Computed values

compound & symmetry & case & method & remark & result & measured \\
\hline
GeI₂ & P6₃mc & substitutional gold on the germanium site, 1 of 8 replaced & MGGAC & - & computed widest band gap in the vicinity of the Fermi level 1.994 eV; computed electronic gap between occupied and empty levels 0.456 eV & undoped GeI2 (P-3m1): band gap 2.59 eV (optical measurement) \\
Ca₉In₄N & P1̄ & neutral indium vacancy, 28-atom host supercell & DFT-HSE06 & - & average DOS within approximately ±0.4 eV of the Fermi level 0.540 states/eV per atom & - \\
Ca₆Sn₂NS & Fm3̄m & substitutional aluminum on the tin site, 1 of 8 replaced & r²SCAN+rVV10 & doubtful: it includes the strain energy of another functional's geometry & substitution energy 2.04 eV & - \\
CaCoPdGe2 & I-4m2 & neutral Co vacancy, 25-atom cell, from the pure elements & PET-OMat-S (machine-learned potential) & - & E_f 0.66 eV & - \\
ZrPd₅Zn₄ & P4/mmm & - & DFT-r2SCAN & - & lattice parameter a 3.029 Å; lattice constant c 16.08 Å & - \\
TaW₃S₇Se & Cm & substitutional antimony on the sulfur site (site 2 of 7), 1 of 14 replaced & DFT-r2SCAN & - & average DOS within approximately ±0.4 eV of the Fermi level 0.385 states/eV per atom & - \\
BaMnFeP₂(100) & I4̄m2 & 3.8 Å thick film & DFT-PBEsol & - & E_vac − EF 4.03 eV & - \\
LiTi3Co8Si4 & Pm-3m & - & DFT-PBEsol & - & atomic volume 11.1 A^3/atom & - \\
Ti₄WCo₃ & P4/mmm & - & DFT-r2SCAN & - & enthalpy of formation -0.20 eV per atom & - \\
Sc₄Mn₄SiGe₃ & Pm & - & HISS & not the ground state & net spin moment 1.30 μB per atom & - \\
IrRh2CoAl4 & R-3m & (11-20) surface, 10.4 Å film & DFT-HSE06 & doubtful: it includes the strain energy of another functional's geometry & E_surf 2.16 J m-2 & - \\
NiCuSb2 & P-3m1 & (11-20) surface, 14.2 Å film & DFT-PBEsol & - & E_vac − EF 4.62 eV & - \\
Te₃As₄ & R3̄m & substitutional phosphorus on the arsenic site (3-fold site), 1 of 16 replaced & DFT-r2SCAN & doubtful: it includes the strain energy of another functional's geometry & substitution energy 0.35 eV & - \\
TaCo2Al & Fm-3m & - & DFT-r2SCAN & - & average DOS within approximately ±0.4 eV of the Fermi level 0.207 states/eV per atom; largest atomic spin magnetic moment 1.152 Bohr magnetons & ordered moment 0.75 μB (for Co) \\
RuPd2NiGe2 & P42/nmc & (001) surface, 12.7 Å film & DFT-r2SCAN & - & E_surf 1.32 J m-2 & - \\
Cu2SiTe3 & Fdd2 & - & DFT-PBEsol & - & lattice parameter a 8.358 Å; cell length b 24.99 Å; lattice constant c 11.71 Å; volumetric mass density 5.843 g/cc; nearest-neighbor distance averaged over all atoms 2.529 Å; shortest interatomic distance 2.518 Å & Cu2SiTe3 (cubic or tetragonal): density 5.47 g/cm³ (300 K) \\
Ga4SiO8 & C2/m & (001) surface, 22.6 Å film & BEEF-vdW & - & ionisation energy 6.90 eV & - \\
CsGeO₆I & P312 & - & r²SCAN+rVV10 & - & computed widest band gap in the vicinity of the Fermi level 3.507 eV; computed electronic gap between occupied and empty levels 3.507 eV & - \\
Li₄UO₅ & I4/m & substitutional hydrogen on the oxygen site (next to 5 Li and 1 U), 1 of 20 replaced & DFT-PBEsol & - & computed widest band gap in the vicinity of the Fermi level 2.107 eV; computed electronic gap between occupied and empty levels 0.000 eV & - \\
Hf₂TiNbSi₈ & Pm & neutral silicon vacancy (site 4 of 8), 24-atom host supercell, chemical potentials taken from the elemental phases & PET-OMat-S (machine-learned potential) & - & E_f 1.32 eV & - \\
MgCdSn2As4 & I-4 & Zn substituting for Cd, 1 in 8 & DFT-HSE06 & - & computed widest band gap in the vicinity of the Fermi level 0.874 eV; computed electronic gap between occupied and empty levels 0.874 eV & - \\
In₂PAs & Cc & neutral indium vacancy (site 2 of 4), 32-atom host supercell, chemical potentials taken from the elemental phases & SCAN & doubtful: it includes the strain energy of another functional's geometry & E_f 4.44 eV & - \\
Zr₆BiSb & Pm3̄ & neutral bismuth self-interstitial, 32-atom host supercell, chemical potentials taken from the elemental phases & DFT (LDA) & doubtful: it includes the strain energy of another functional's geometry & E_f 1.17 eV & - \\
Al₄N₂PAs(112̄0) & P3m1 & 8.8 Å thick film & DFT-r2SCAN & - & ionisation energy 5.04 eV & - \\
WTi₂VC₄ & R3̄m & neutral antisite vanadium on the tungsten sublattice, 32-atom host supercell, chemical potentials taken from the elemental phases & PET-MAD-S 1.6 (machine-learned potential) & - & E_f -1.40 eV & - \\
Pb3SeTe2 & Immm & (001) surface, 13.4 Å film & MGGAC & - & ionisation energy 5.02 eV & - \\
SbS₂ & C2/m & freestanding sheet, 1-layer-thick film & rVV10 & - & ionisation energy 5.59 eV & - \\
TiMnFeCo & F-43m & (110) surface, 8.1 Å film & DFT-PBEsol & doubtful & E_surf 2.63 J m-2 & - \\
Hg₅ZnTe₆ & P3m1 & - & TM & - & computed electronic gap between occupied and empty levels 0.000 eV & - \\
Ca₂PbBr₆ & - & neutral bromine vacancy (next to 1 Ca and 2 Pb) in a sheet, 27-atom host supercell & GAM & - & net spin magnetisation per cell 0.998 Bohr magnetons; largest atomic spin magnetic moment 0.151 Bohr magnetons & - \\
SrMgPdSi₂ & I4̄m2 & - & mBEEF & - & computed Eg 0.00 eV & - \\
RaSrBr₄ & R3̄m & neutral strontium vacancy, 24-atom host supercell & rSCAN & - & computed widest band gap in the vicinity of the Fermi level 4.566 eV; computed electronic gap between occupied and empty levels 0.000 eV & - \\